[r2SCAN] Ba3P4O13 in P1: computed minimum direct energy gap = 6.03 eV
[HSE06] RbTa3O6(SeO3)2 in P-3m1: computed minimum direct energy gap = 4.18 eV, computed E_g (with SOC) = 4.11 eV, computed minimum direct band gap with spin-orbit coupling = 4.11 eV
[HSE06] K3InW2O9 in P-3m1: computed minimum direct energy gap = 3.77 eV, computed E_g (with SOC) = 3.53 eV, computed minimum direct band gap with spin-orbit coupling = 3.67 eV
[HSE06] Yb2CoIrO6 in C2/m: computed minimum direct energy gap = 0.70 eV
[HSE06] Na2TlInO4 in P2/m: computed minimum direct energy gap = 2.44 eV, computed E_g (with SOC) = 2.39 eV, computed minimum direct band gap with spin-orbit coupling = 2.42 eV
[HSE06] BaCa2F6 in C2/m: computed minimum direct energy gap = 8.33 eV, computed E_g (with SOC) = 8.31 eV
[r2SCAN] LaAg2PuO2Te2 in P4mm: computed minimum direct energy gap = 0.51 eV, computed E_g (with SOC) = 0.50 eV
[r2SCAN+rVV10] AlCrSe3 in Cmc2_1: computed minimum direct energy gap = 1.22 eV
[HSE06] AgNiF3 in Pnma: computed minimum direct energy gap = 3.90 eV
[HSE06] phenakite (Be2SiO4): computed minimum direct energy gap = 7.95 eV, computed E_g (with SOC) = 7.89 eV; vs experiment: band gap 8.5 eV (single crystal, 300 K, estimate from VUV reflection and luminescence excitation spectra)
[HSE06] C22H24N4O4Zn in P-1: computed minimum direct energy gap = 2.45 eV, computed E_g (with SOC) = 2.45 eV
[HSE06] BaTiRuO6 in P312: computed minimum direct energy gap = 1.61 eV
[r2SCAN+rVV10] BiICl4 in C2/c: computed minimum direct energy gap = 2.63 eV, computed E_g (with SOC) = 1.87 eV
[HSE06] RbLi6(BO3)2F in Pnma: computed minimum direct energy gap = 6.35 eV, computed E_g (with SOC) = 6.22 eV
[r2SCAN+rVV10] Cs2SeI6 in Fm-3m: computed minimum direct energy gap = 1.20 eV, computed E_g (with SOC) = 0.66 eV
[HSE06] Nd4Cu2O7 in C2/m (remark: 4f levels left out): computed minimum direct energy gap = 3.55 eV
[r2SCAN+U] NiCO3 in Pna2_1: computed minimum direct energy gap = 3.72 eV
[HSE06] C4H12N18O4Zn in P2_1/c: computed minimum direct energy gap = 4.84 eV, computed E_g (with SOC) = 4.84 eV
[HSE06] ZrBrCl2 in Amm2: computed minimum direct energy gap = 0.99 eV, computed E_g (with SOC) = 0.95 eV
[HSE06] Pb2Mn3(HPO4)2(PO4)2 in P2_1/c: computed minimum direct energy gap = 4.78 eV, computed E_g (with SOC) = 4.18 eV
[HSE06] C14H20ClIrN2S in P-1: computed minimum direct energy gap = 3.09 eV, computed E_g (with SOC) = 2.95 eV, computed minimum direct band gap with spin-orbit coupling = 2.98 eV
[r2SCAN] Ca3MgO4 in P4/mmm: computed minimum direct energy gap = 4.39 eV
[HSE06] Sr2AgF6 in P-1: computed minimum direct energy gap = 3.25 eV
[HSE06] Ba3Ga2HfO8 in P-3m1: computed minimum direct energy gap = 5.47 eV, computed E_g (with SOC) = 5.43 eV, computed minimum direct band gap with spin-orbit coupling = 5.44 eV